First-principles data

Formula & Symmetry & Case & measured & Method & Volume [Å³/atom] \\
\hline
Co$_2$Ni$_3$Si$_{10}$ & R$\bar{3}$m & -0.8% isotropic strain within the (0001) plane & - & DFT (PBEsol) & 12.6 \\
CaPbTi$_2$O$_6$ & P4mm & - & - & DFT (PBEsol) & 12.1 \\
L12 Pt3Mn & Pm-3m & - & volume 14.80 Å³/atom (diffraction) & PET-OMat-S (machine-learned potential) & 15.1 \\
R-MnO$_2$ & - & -1.5% isotropic strain within the (001) plane & unstrained MnO2 (Pnma): volume 9.87 Å³/atom (diffraction) & DFT (PBE) & 10.1 \\
Cs$_2$AgCrCl$_6$ & P$\bar{3}$m1 & - & - & DFT-LDA & 25.6 \\
MnCo$_4$Ni$_3$ & P$\bar{4}$m2 & - & - & MACE-MPA-0 (machine-learned potential) & 11.2 \\
awaruite (Ni$_3$Fe) & - & - & volume 11.14 Å³/atom (diffraction) & DFT (PBEsol) & 10.6 \\
tapiolite FeTa$_2$O$_6$ & - & (001)-layered antiferromagnetic order & FeTa2O6 (P42/mnm): volume 11.58 Å³/atom (diffraction) & DFT (PBEsol) & 11.5 \\